Simulation summary

[DFT (r2SCAN)] NaKTeBr6 [P312], neutral lithium interstitial defect, 27-atom cell: total spin moment m_s of the cell = 1 μB, max. atomic spin moment m_s = 0.150 μB
[DFT (r2SCAN)] Zn2Cu3Mg, (10-10)-oriented slab, about 11 Å thick: N(E) within ~0.2 eV of E_F = 0.346 states/eV per atom
[hybrid DFT (HSE06)] GaInYLa [F-43m]: N(E) within ~0.2 eV of E_F = 0.381 states/eV per atom, average electron speed at the Fermi level = 5.881 10⁵ m/s
[DFT-LDA] Sn3ZrS6Se2 [P3m1], phosphorus at the sulfur position (site 4 of 6), 1 in 18: total spin moment m_s of the cell = 0.998 μB, max. atomic spin moment m_s = 0.230 μB
[PET-MAD-S 1.6 (machine-learned potential)] SrCaAg2 [P4/mmm], (110) surface, 5.3 Å film: surface energy γ = 0.57 J m⁻²
[hybrid DFT (HSE06)] SnSr2Sb2 [P4/mbm], neutral vacant tin site, 30-atom cell, from the pure elements (remark: doubtful: it includes the strain energy of another functional's geometry): energy of formation = -0.34 eV
[r2SCAN+rVV10] Sn2Ni3Sb2 [Cm]: V/N = 17.9 Å³ per atom
[hybrid DFT (HSE06)] Zn4Mg8Sr [C2/m], neutral magnesium-on-zinc antisite, 26-atom cell (remark: doubtful): N(E) within ~0.4 eV of E_F = 0.328 states/eV per atom
[hybrid DFT (HSE06)] CuScSSe [C2/m], (100)-oriented surface, 12.4 Å film: theoretical direct band gap = 1.704 eV
[DFT (PBEsol)] AgAu2 [Cmcm]: N(E) within ~0.4 eV of E_F = 0.272 states/eV per atom
[DFT (r2SCAN)] Al2Ge2O7 [P2_1/c] (remark: doubtful): m_h* (harmonic average over directions) = 1.799 mₑ
[DFT (r2SCAN)] Ba5V5O14 [P-3m1]: N(E) within ~0.4 eV of E_F = 0.263 states/eV per atom, spin polarization near the Fermi level = 96.64 %, max. atomic spin moment m_s = 1.769 μB
[DFT (PBEsol)] ZnAgNiLa2 [P2_1/m], (010)-oriented surface, 6.7 Å film: surface energy γ = 1.07 J m⁻²
[EAM (force field)] Ti2CoCu [P4mm], (110) surface, 8.6 Å film: surface energy γ = 1.58 J m⁻²
[r2SCAN+D3(BJ)-ATM+SOC] Ca2Rh [Fm-3m], (111) surface, 11.8 Å film: work function φ = 2.62 eV
[hybrid DFT (HSE06)] Al5As2Sb3 [R3m]: theoretical largest spacing between adjacent energy levels near the Fermi level = 1.270 eV, theoretical E_LUMO − E_HOMO = 1.270 eV
[GAM] Ca3Sr7 [P-1], barium at the strontium position (site 2 of 4), 1 in 21 (remark: doubtful: it includes the strain energy of another functional's geometry): ΔE_sub = 0.09 eV
[HISS+SOC] CoRuHfSc [F-43m], (110)-oriented surface, 4.4 Å film (remark: doubtful: it includes the strain energy of another functional's geometry): surface energy γ = 2.36 J m⁻²
[OFR2] YSc2Te4 [C2/m], (001) surface, 19.2 Å film: work function φ = 4.58 eV
[DFT (r2SCAN)] Zn2SrF6 [C2/m], neutral copper interstitial defect, 36-atom cell, from the pure elements: energy of formation = 3.88 eV
[DFT-LDA] Bi2CdZn3Na2K2Sb2 [Cm] (remark: doubtful: it includes the strain energy of another functional's geometry): enthalpy of mixing ΔH_mix from the P3m1 end members KNaCd2BiSb and KNaZn2BiSb = 1.627 meV per atom
[vdW-DF2] aluminum orthoniobate [I4_1md]: m_h* (harmonic average over directions) = 1.867 mₑ
[GAM] Sn2CdZnSb4 [I-4]: formation energy from the elements = -0.03 eV atom⁻¹
[DFT (r2SCAN)] D1a Cu4Ti (remark: doubtful: it includes the strain energy of another functional's geometry): formation energy from the elements = -0.08 eV atom⁻¹; vs expt.: Cu4Ti (Pnma): formation enthalpy -27.65 kJ/mol (calorimetry)